With rigid-ion Morse (force field), we obtain for TiMg$_2$SiO$_6$ [R3] (-2% [1$\bar{1}$00] uniaxial strain) a volume of 9.8 Å³/atom. With DFT-PBEsol, we obtain for ScMg$_2$PO$_2$ [I4/mmm] a volume of 13.4 Å³/atom. Calculations on low-cristobalite aluminum phosphate with SevenNet-0 (machine-learned potential) yield a volume of 15.8 Å³/atom. When AlPO4 (P3121) is measured, the volume is 12.89 Å³/atom (diffraction). With DFT (LDA), we obtain for TiLi$_8$O$_6$ [R$\bar{3}$] a volume of 8.0 Å³/atom. With DFT-PBE, we obtain for silicon carbide (SiC) [P$\bar{6}$m2] a volume of 9.1 Å³/atom. Experiment gives SiC (24-layer polytype, R3m) a volume of 10.37 Å³/atom (diffraction). Calculations on TaZr$_2$HfSe$_8$ [C2/m] with rev-vdW-DF2 yield a volume of 24.5 Å³/atom. With rigid-ion Morse (force field), we obtain for Zr$_2$BaO$_5$ [C2/m] a volume of 15.3 Å³/atom. Calculations on LuYSi$_2$O$_7$ [C2/m] (under biaxial strain of -1.5% in the (100) plane) with DFT-PBEsol yield a volume of 12.6 Å³/atom. With DFT-PBE, we obtain for Sc2InGaO6 [R3] (R3 order with 100% unlike pairs) a volume of 11.8 Å³/atom. With AM05, we obtain for Mg$_2$TeS [P$\bar{4}$m2] a volume of 28.3 Å³/atom. Calculations on VNb$_5$Ta$_2$N$_8$ [P3m1] with DFT-PBE yield a volume of 12.9 Å³/atom. Calculations on SiGe [P63/mmc] with GFN1-xTB (tight binding) yield a volume of 18.6 Å³/atom.